{"compound": "tiemannite (mercury(II) selenide)", "method": "r2SCAN+D4", "a [angstrom]": 6.159, "lab value": "a = 6.08 Å"}